DFT results

Formula & Space group & System & Method & Remark & Result & experiment \\
\hline
Sr$_{5}$P$_{8}$ & C2/m, #12 & - & DFT (r2SCAN) & - & enthalpy of formation -1.06 eV per atom & - \\
Pu2AlSi2 & P4/mbm & - & Meep, on r2SCAN & - & WGP extinction ratio at 248 nm 30.1 dB; wire grid polarizer transmission (248 nm) 47 % & - \\
Ca$_{2}$Pd$_{4}$In$_{3}$ & Cmce, #64 & - & DFT (r2SCAN) & - & mass density 7.59 g/cc; decomposition energy ΔE$_{d}$ (compound minus competing phases) 12 meV atom⁻¹; cohesive energy per atom 3.80 eV per atom; density of states at the Fermi energy 0.40 per eV per atom & - \\
Co$_{3}$Ni & P6$_{3}$/mmc, #194 & - & DFT (r2SCAN) & - & magnetic moment per atom 1.51 μB/atom & - \\
KRh$_{4}$Sb$_{12}$(301) surface & Im$\bar{3}$, #204 & - & DFT (r2SCAN) & - & γ$_{surf}$ 0.87 J/m² & - \\
Y$_{4}$Ir$_{7}$Ge$_{6}$ & Im$\bar{3}$m, #229 & - & DFT (r2SCAN) & - & enthalpy of formation -0.94 eV per atom & - \\
Zr4N3 & C2/m & - & DFT (r2SCAN) & - & mass density 6.96 g/cc; decomposition energy ΔE$_{d}$ (compound minus competing phases) 1 meV atom⁻¹; cohesive energy per atom 7.00 eV per atom; density of states at the Fermi energy 0.36 per eV per atom & - \\
BeGeAs$_{2}$ & I$\bar{4}$2d, #122 & - & DFT (r2SCAN) & - & r2SCAN-BTE phonon thermal conductivity at room temperature, maximised over all directions 46.43 W/mK; increase in κ$_{L}$ from natural abundance to isotopically pure at room temperature in r2SCAN 5.9 % & - \\
ZrN & P63/mmc & (10-10) surface & DFT (r2SCAN) & - & WF 3.11 eV & ZrN (Fm-3m): work function = 3.9 eV \\
In$_{3}$Se$_{2}$S$_{2}$ & C2/m, #12 & - & DFT (r2SCAN) & - & K$_{0}$ 49 GPa & - \\
K$_{5}$Hg$_{2}$Te$_{5}$ & C2/m, #12 & - & r2SCAN+rVV10 & - & K$_{0}$ 20 GPa & - \\
ZnIn2SeS3 & P1 & (010) surface & DFT (r2SCAN) & may be polar & γ$_{surf}$ 0.51 J/m² & - \\
TiFe$_{14}$Al & Cmmm, #65 & - & DFT (r2SCAN) & - & K$_{0}$ 160 GPa & - \\
In$_{2}$Te$_{2}$Se & Cc, #9 & - & a calculation of effective masses (r2SCAN on HSE06's structure, without spin-orbit coupling) & - & energy separation between the highest and second-highest valence bands at the VBM k-point 0.00 eV & - \\
C49 hafnium disilicide & Cmcm, #63 & - & DFT (r2SCAN) & - & enthalpy of formation -0.56 eV per atom & - \\
Ga3AlP4 & I-42m & - & hybrid DFT (HSE06) & - & κ$_{L}$ along a at room temperature (HSE06, BTE) 58.31 W/mK; κ$_{lat}$ along the b axis at room temperature from the phonon Boltzmann equation in HSE06 58.31 W/mK; lattice thermal conductivity along the c axis at room temperature (BTE, HSE06) 58.79 W/mK; Λ at κ$_{cum}$/κ$_{L}$ = 0.5 (HSE06 phonon BTE, 300 K) 839.8 nm; mean phonon thermal conductivity κ$_{ph}$ at room temperature for isotopically pure material (Boltzmann transport, HSE06) 60.16 W/mK; relative contribution of four-phonon processes to the scattering of heat-carrying modes at room temperature, from the Boltzmann transport equation with HSE06 7.3 % & - \\
Tb$_{3}$P$_{2}$S & Immm, #71 & - & anisotropic Eliashberg theory in r2SCAN & - & r2SCAN superconducting critical temperature from the anisotropic Eliashberg equations with any spin–orbit coupling (SOC) correction applied 0.0 K & - \\
MnTiO$_{4}$ & P2$_{1}$/c, #14 & - & harmonic phonons (r2SCAN+U, with PBEsol+U's Born charges) & - & lowest ω$_{opt}$(Γ) (r2SCAN+U, < 0 if imaginary) 129 cm⁻¹; ω$_{max}$(Γ) (r2SCAN+U, no LO-TO splitting) 797 cm⁻¹; lowest phonon frequency at cell-doubling wave vectors (r2SCAN+U, negative if imaginary) 99 cm⁻¹; largest imaginary phonon frequency (r2SCAN+U, reported as negative, 0 if none) 0 cm⁻¹; phonon ω$_{max}$ (r2SCAN+U) 804 cm⁻¹; centroid of the r2SCAN+U phonon DOS 411 cm⁻¹ & - \\
AgCdAlTe$_{3}$ & I$\bar{4}$2d, #122 & - & DFT (r2SCAN) & - & mass density 5.42 g/cc; decomposition energy ΔE$_{d}$ (compound minus competing phases) 7 meV atom⁻¹; cohesive energy per atom 2.86 eV per atom & - \\
lithium strontium orthosilicate & I$\bar{4}$2m, #121 & - & DFT (r2SCAN) & - & average volume per atom 11.1 Å³ per atom & - \\
LaRhPdGe$_{2}$ & P4/nmm, #129 & - & DFT (r2SCAN) & - & mass density 8.63 g/cc; decomposition energy ΔE$_{d}$ (compound minus competing phases) 2 meV atom⁻¹; cohesive energy per atom 5.17 eV per atom; density of states at the Fermi energy 0.41 per eV per atom & - \\
As$_{2}$TeSe$_{2}$ & C2/m, #12 & - & rev-vdW-DF2 & - & mass density 5.63 g/cc; decomposition energy ΔE$_{d}$ (compound minus competing phases) 1 meV atom⁻¹ & - \\
NaCl-type hafnium carbide & - & - & r2SCAN+rVV10 & - & signed spin polarisation of the current (majority +, minority −) 0.00 %; root-mean-square Fermi speed ⟨v_F²⟩^(1/2) 7.61 10⁵ m/s; lowest Drude plasma frequency in any crystal direction 3.75 eV; product of bulk resistivity and electron mean free path 27.7 10⁻¹⁶ Ω m²; ρλ along the best axis 27.7 10⁻¹⁶ Ω m²; product of bulk resistivity and mean free path along the least favourable axis 27.7 10⁻¹⁶ Ω m² & - \\
Ti2Ge3Si & C2221 & - & DFT (r2SCAN) & - & calculated bandgap 0.00 eV & - \\
ZnSc$_{2}$Se$_{4}$ & Fd$\bar{3}$m, #227 & - & strained cells' levels (r2SCAN, without spin-orbit coupling) & - & deformation potential Ξ of the conduction band 1.3 eV & - \\
thiogallate-type cadmium aluminum selenide & - & - & r2SCAN+rVV10 & - & average volume per atom 25.5 Å³ per atom & volume = 25.20 Å³/atom (diffraction) \\
cadmium diarsenide & I4$_{1}$22, #98 & - & hybrid DFT (HSE06) & - & calculated minimum vertical gap between the valence and conduction bands 1.50 eV; calculated band gap including spin-orbit coupling 0.92 eV & band gap = 1.0 eV (approximate value, crystalline) \\
ordered In$_{0.75}$Ga$_{0.25}$N & Cm, #8 & - & hybrid DFT (HSE06) & - & magnetic moment per atom 0.00 μB/atom & - \\
V$_{5}$S$_{4}$ & I4/m, #87 & - & DFT-PBEsol & - & magnetic moment per atom 0.00 μB/atom & - \\
FeSi-type RuGe & - & - & DFT-PBEsol & - & enthalpy of formation -0.32 eV per atom & - \\
ScGaO$_{3}$ & C2/m, #12 & temperature: 300, mass of: Sc, mass: 69.7 & Boltzmann equation in the hybrid HSE06, with Sc's mass set to 69.7 & - & relative coherence contribution to the lattice thermal conductivity at room temperature (BTE, HSE06, mass of one element modified) 1.23 %; relative contribution of four-phonon processes to the scattering of heat-carrying modes at room temperature, from the HSE06 Boltzmann transport equation with the atomic mass of one element modified 3.7 %; phonon mean free path at 50% cumulative lattice thermal conductivity at room temperature (BTE, HSE06, one element's mass changed) 75.2 nm; κ$_{L}$ along a at room temperature (HSE06 BTE, one element's mass changed) 14.93 W/mK; κ$_{L}$ along b at room temperature (BTE, HSE06, one element's mass modified) 31.27 W/mK; lattice thermal conductivity along the c axis at room temperature (BTE, HSE06) with the atomic mass of one element altered 17.83 W/mK & - \\
kesterite Cu2ZnSnSe4 & I-4 & - & hybrid DFT (HSE06) & - & calculated bandgap 0.78 eV & band gap = 1.0 eV \\